Calculated properties

compound  symmetry  system  method  remark  result  expt.
antifluorite rubidium selenide  -  -  GLLB-SC  doubtful  reciprocal of the direction-averaged inverse hole effective mass 3.266 m_e  -
GeHfTi  R3m, No. 160  -  DFT-PBE  -  average DOS within approximately ±0.2 eV of the Fermi level 0.496 states/eV per atom; average vF 2.331 10⁵ m/s  -
AlGaN2  R3m, No. 160  -0.5% strain applied along the [1-100] axis  PBEsol on HSE06 bands + SOC  -  one-third of the trace of the electron mobility tensor at 300 K 1348 cm²/Vs; electron mobility parallel to the applied stress at 300 K 1293 cm²/Vs; average μe perpendicular to the stress direction at T = 300 K 1376 cm²/Vs; Tr(μh)/3 at T = 300 K 70.27 cm²/Vs; longitudinal hole mobility μh (along the stress, T = 300 K) 131.6 cm²/Vs; average hole mobility perpendicular to the stress at 300 K 39.62 cm²/Vs  Al0.5Ga0.5N (alloy, P63mc): electron mobility = 33.6 cm²/(V s) (film, doped, 1.4e+18 carriers per cm³, 295 K, Hall mobility, van der Pauw Hall effect); Al0.5Ga0.5N (alloy, wurtzite, P63mc): hole mobility = 2.7 cm²/(V s) (film, 2.2e+17 carriers per cm³, p-type, Mg-doped, on AlN/sapphire template)
CaMg2Sb2  P-3m1  -1% biaxial strain in the (0001) plane  DFT (LDA)  -  me* 0.27 m_e  -